Computed values

GGA-PBEsol gives Al₄SrBaO₈ (P1, no. 1) a lattice constant a of 5.134 Å, a lattice constant b of 5.166 Å, a lattice constant c of 8.647 Å, a density of 3.827 g/cm³ and a mean distance to the nearest neighbour of 1.874 Å.

r²SCAN gives RuNb₁₁ (Immm, no. 71) ([010] axis strained uniaxially by -3%) a lattice constant a of 4.709 Å, a lattice constant b of 6.359 Å, a lattice constant c of 13.90 Å, a density of 8.957 g/cm³, a mean distance to the nearest neighbour of 2.783 Å and a shortest distance from Nb to its first shell of neighbours of 2.762 Å.

r²SCAN predicts that Zn₆Cd₂S₅Te₃ (P3m1, no. 156) has a lattice constant a of 4.075 Å, a lattice constant c of 26.98 Å, a density of 4.965 g/cm³ and a mean distance to the nearest neighbour of 2.447 Å.

r2SCAN+rVV10 gives C₂₆H₁₈N₄Ni (Cmc2₁, no. 36) (pressurized to 2 GPa) a lattice constant a of 20.02 Å, a lattice constant b of 12.49 Å, a lattice constant c of 6.438 Å, a density of 1.837 g/cm³, a mean distance to the nearest neighbour of 1.169 Å and a shortest distance from N to its first shell of neighbours of 1.321 Å. When C26H18N4Ni (Cmc21) is measured, a = 20.428, b = 12.905, c = 6.973 Å (150 K, diffraction, on the paper's own axes).

r²SCAN predicts that MgIn₂S₄ (magnesium indium sulfide) (I422, no. 97) (pressurized to 4 GPa) has a lattice constant a of 6.858 Å, a lattice constant c of 6.317 Å, a density of 4.272 g/cm³, a mean distance to the nearest neighbour of 2.528 Å and a mean distance from the S site to its 2 nearest neighbours of 2.458 Å. In the lab, MgIn2S4 (spinel, Fd-3m) at ambient pressure shows a density of 4.132 g/cm³ (X-ray density).

r²SCAN gives Bi₂Ba₃O₇ (I4/mmm, no. 139) (+3% biaxial strain parallel to (001)) a lattice constant a of 4.510 Å, a lattice constant c of 21.77 Å, a density of 7.066 g/cm³, a mean distance to the nearest neighbour of 2.336 Å, a longest distance from Ba to its first shell of neighbours of 3.189 Å and a strain normal to the (001) plane of -1.859 %.

r²SCAN gives Hf₂ScKO₆ (P4/mmm, no. 123) (pressurized to 6 GPa) a lattice constant a of 3.975 Å, a lattice constant c of 8.047 Å, a density of 7.014 g/cm³, a mean distance to the nearest neighbour of 2.146 Å and a mean distance from the Hf site to its 6 nearest neighbours of 2.016 Å.

r²SCAN predicts that Ga₂NiMgCa (P4/mmm, no. 123) has a lattice constant a of 4.587 Å, a lattice constant c of 4.702 Å, a density of 4.407 g/cm³, a mean distance to the nearest neighbour of 2.495 Å, a shortest distance from Ca to its first shell of neighbours of 3.243 Å and a longest distance from Ca to its first shell of neighbours of 3.284 Å.

HSE gives ZnPtNbLi (F4̄3m, no. 216) a lattice constant a of 6.141 Å, a density of 10.33 g/cm³ and a mean distance to the nearest neighbour of 2.659 Å.

HSE predicts that InNa₃Cl₆ (R3, no. 146) (pressurized to 3 GPa) has a lattice constant a of 6.704 Å, a lattice constant c of 17.76 Å, a density of 2.858 g/cm³, a mean distance to the nearest neighbour of 2.552 Å, a shortest distance from In to its first shell of neighbours of 2.492 Å and a longest distance from In to its first shell of neighbours of 2.523 Å.

r²SCAN gives BiIn₂Ni₃ (P6/mmm, no. 191) (+0.75% biaxial strain parallel to (0001)) a lattice constant a of 5.347 Å, a lattice constant c of 4.327 Å, a density of 9.529 g/cm³, a mean distance to the nearest neighbour of 2.660 Å, a shortest distance from Bi to its first shell of neighbours of 2.673 Å and a longest distance from Bi to its first shell of neighbours of 2.673 Å.

HSE predicts that BaCaAl4O8 (Pm) (-1.5% biaxial strain in the (100) plane) has a lattice constant a of 5.665 Å, a lattice constant b of 3.771 Å, a lattice constant c of 7.340 Å, a density of 4.450 g/cm³, a mean distance to the nearest neighbour of 1.961 Å and a shortest distance from Ca to its first shell of neighbours of 2.464 Å.

HSE06+D3 predicts that SnHf₂S₂Se₄ (P3m1, no. 156) (pressurized to 1 GPa) has a lattice constant a of 3.697 Å, a lattice constant c of 18.15 Å, a density of 6.613 g/cm³, a mean distance to the nearest neighbour of 2.609 Å, a shortest distance from Hf to its first shell of neighbours of 2.537 Å and a longest distance from Hf to its first shell of neighbours of 2.660 Å.

r²SCAN predicts that Ga₂Co₄MnV (R3̄m, no. 166) (-1.5% biaxial strain parallel to (0001)) has a lattice constant a of 3.976 Å, a lattice constant c of 40.23 Å, a density of 8.702 g/cm³, a mean distance to the nearest neighbour of 2.424 Å, a shortest distance from V to its first shell of neighbours of 2.410 Å and a longest distance from V to its first shell of neighbours of 2.534 Å.

r²SCAN gives HgSe (mercuric selenide) (P6₃/mmc, no. 194) a lattice constant a of 4.533 Å, a lattice constant c of 6.586 Å, a density of 7.923 g/cm³, a mean distance to the nearest neighbour of 2.617 Å and a shortest distance from Hg to another atom of 2.617 Å. In experiments on HgSe (F-43m), the density is 8.25 g/cm³ (300 K).

r²SCAN predicts that Zn₃Hf₅ (P4/mmm, no. 123) has a lattice constant a of 3.228 Å, a lattice constant c of 14.55 Å, a density of 11.92 g/cm³, a mean distance to the nearest neighbour of 2.872 Å, a shortest distance from Zn to its first shell of neighbours of 2.847 Å and a longest distance from Zn to its first shell of neighbours of 3.228 Å.

HSE06+D3 gives C6H11Cl3O2 (P21/c) a lattice constant a of 12.58 Å, a lattice constant b of 4.985 Å, a lattice constant c of 16.32 Å, a density of 1.628 g/cm³, a mean distance to the nearest neighbour of 1.166 Å and a β of the conventional cell of 118.0 °.

r2SCAN+rVV10 predicts that Sn₄TaS₆Se₄ (P3m1, no. 156) has a lattice constant a of 3.669 Å, a lattice constant c of 30.36 Å, a density of 5.462 g/cm³ and a mean distance to the nearest neighbour of 2.598 Å.

r²SCAN predicts that Al₆Cu₂CoPt (P3m1, no. 156) has a lattice constant a of 4.121 Å, a lattice constant c of 9.944 Å, a density of 6.165 g/cm³ and a mean distance to the nearest neighbour of 2.428 Å.

r2SCAN+rVV10 gives Sb₂AgTe₄ (P3m1, no. 156) a lattice constant a of 4.065 Å, a lattice constant c of 15.43 Å, a density of 6.483 g/cm³ and a mean distance to the nearest neighbour of 2.894 Å.

r²SCAN predicts that HfTiRh6In4 (Amm2) (+1% biaxial strain in the (001) plane) has a lattice constant a of 6.871 Å, a lattice constant b of 4.427 Å, a lattice constant c of 13.01 Å, a density of 10.94 g/cm³, a mean distance to the nearest neighbour of 2.713 Å and a shortest distance from Rh to its first shell of neighbours of 2.668 Å.

r²SCAN gives CdHg2Te3 (Cmc21) a lattice constant a of 13.91 Å, a lattice constant b of 8.035 Å, a lattice constant c of 7.621 Å, a density of 6.988 g/cm³ and a mean distance to the nearest neighbour of 2.842 Å.

r²SCAN gives AuRbH₂S₂ (Pm, no. 6) (remark: doubtful) a lattice constant a of 4.681 Å.

r²SCAN predicts that CuPdCa₂P₂ (P6̄m2, no. 187) has a lattice constant a of 4.034 Å, a lattice constant c of 8.186 Å, a density of 4.491 g/cm³, a mean distance to the nearest neighbour of 2.583 Å, a shortest distance from P to its first shell of neighbours of 2.329 Å and a longest distance from P to its first shell of neighbours of 2.329 Å.

GGA-PBEsol gives CdPb₄S₂Se₃ (R3m, no. 160) a lattice constant a of 4.193 Å, a lattice constant c of 51.23 Å, a density of 7.935 g/cm³, a mean distance to the nearest neighbour of 2.929 Å, a shortest distance from Pb to its first shell of neighbours of 2.942 Å and a longest distance from Pb to its first shell of neighbours of 3.041 Å.

r²SCAN gives NbVRu3Si2 (R3m) (+3% biaxial strain in the (0001) plane) a lattice constant a of 4.283 Å, a lattice constant c of 19.96 Å, a density of 7.903 g/cm³, a mean distance to the nearest neighbour of 2.508 Å, a shortest distance from V to its first shell of neighbours of 2.546 Å and a longest distance from V to its first shell of neighbours of 3.121 Å.

r²SCAN gives SnIn₄Ni₃ (P4mm, no. 99) a lattice constant a of 3.120 Å, a lattice constant c of 14.92 Å, a density of 8.620 g/cm³, a mean distance to the nearest neighbour of 2.761 Å, a shortest distance from Sn to its first shell of neighbours of 2.724 Å and a longest distance from Sn to its first shell of neighbours of 2.724 Å.

GGA-PBEsol gives AlGaPAs (P3m1, no. 156) a lattice constant a of 3.923 Å, a lattice constant c of 6.455 Å, a density of 3.910 g/cm³, a mean distance to the nearest neighbour of 2.387 Å, a shortest distance from Al to its first shell of neighbours of 2.385 Å and a longest distance from Al to its first shell of neighbours of 2.468 Å.

r²SCAN predicts that Sc2MnNiO6 (P21/c) has a lattice constant a of 4.996 Å, a lattice constant b of 5.357 Å, a lattice constant c of 8.814 Å, a density of 5.063 g/cm³, a mean distance to the nearest neighbour of 1.944 Å and a β of the conventional cell of 123.6 °. Measurements on it find a = 4.999 Å (295 K, synchrotron powder XRD, on the paper's own axes).

r²SCAN predicts that CrHf₂Si₂ (C2/m, no. 12) (treated as non-magnetic) has a lattice constant a of 10.32 Å, a lattice constant b of 3.657 Å, a lattice constant c of 9.609 Å, a density of 9.695 g/cm³ and a mean distance to the nearest neighbour of 2.491 Å.

r²SCAN predicts that Al₂CuCo (I4/mmm, no. 139) ([110] axis strained uniaxially by +1%) has a lattice constant a of 4.049 Å, a lattice constant c of 11.77 Å, a density of 6.076 g/cm³, a mean distance to the nearest neighbour of 2.466 Å, a shortest distance from Al to its first shell of neighbours of 2.456 Å and a longest distance from Al to its first shell of neighbours of 2.941 Å.

r2SCAN+D3(BJ) predicts that HfZr3STe7 (P3m1) (at 6 GPa) has a lattice constant a of 3.789 Å, a lattice constant c of 24.87 Å, a density of 7.398 g/cm³, a mean distance to the nearest neighbour of 2.789 Å, a shortest distance from S to its first shell of neighbours of 2.539 Å and a longest distance from S to its first shell of neighbours of 2.539 Å.